Computed values

At the PBEsol level, the (100) surface plane of tetragonal zirconium tin telluride (ZrSnTe) (space group P4/nmm, #129) (slab thickness = 8.2 Å) shows a calculated band gap of 0.0 eV.
According to PBE, the (110) surface plane of orthorhombic titanium niobium germanide (TiNbGe₄) (space group F222, #22) (slab thickness = 8.7 Å) has a density of states within about 0.2 eV of the Fermi level of 0.729 states/eV per atom.
According to PET-OMat-S (machine-learned potential), fcc K has a volume of 74 Å³ per atom. Experiment gives K (Im-3m) a volume of 75.62 Å³/atom (diffraction).
According to PBE, a neutral C vacancy in 2H-SiC (space group P63mc) (under +1.5% of biaxial strain in the (0001) plane, 36-atom cell) (remark: doubtful) has a net spin moment of the cell of 0.222 μB and a largest spin moment on one atom of 0.017 μB.
At the PBEsol level, YScInN3 (space group P3m1) shows a lowest optical phonon at the zone centre (negative if imaginary) of 104.2 cm⁻¹ and a mean electronic relative permittivity of 9.394.
At the HSE06@PBE level, a rhombohedral Mg₂AsI(112̄0) slab (space group R3m, #160) (slab thickness = 6.7 Å) shows a calculated band gap of 2.0 eV.
At the PET-OMat-S (machine-learned potential) level, a trigonal MgSiAs₂(112̄0) slab (space group P3m1, #156) (slab thickness = 8.0 Å) shows a surface energy of 0.3 J/m².
According to PBEsol, trigonal ordered Sn₀.₂₅Si₀.₇₅C (space group P3m1, #156) has a calculated widest gap near the Fermi level of 0.981 eV and a calculated gap between filled and empty levels of 0.981 eV.
At the PBE level, the point defect Cu_{Mg} in orthorhombic magnesium fluoride (MgF₂) (space group Imma, #74) (on 1 of 8 sublattice sites) shows a calculated widest gap near the Fermi level of 3.750 eV and a calculated gap between filled and empty levels of 0.855 eV. Experiment gives undoped MgF2 (P42/mnm) a band gap of 12.4 eV (reflectance).
At the r2SCAN level, tetragonal ordered CsPbI₂.₅Br₀.₅ (space group I4/mmm, #139) shows a hole mass (harmonic mean over directions) of 0.158 m_e.
According to revTPSS, Ta substituting for Nb in NbMo2 (space group Fmmm) (25% Ta) has a density of states within about 0.4 eV of the Fermi level of 0.592 states/eV per atom.
According to PBE, the point defect Ag_{Ni} in tetragonal Pt-Ni-Al compound PtNiAl₄ (space group I422, #97) (25% Ag substitution) has a density of states within about 0.4 eV of the Fermi level of 0.418 states/eV per atom.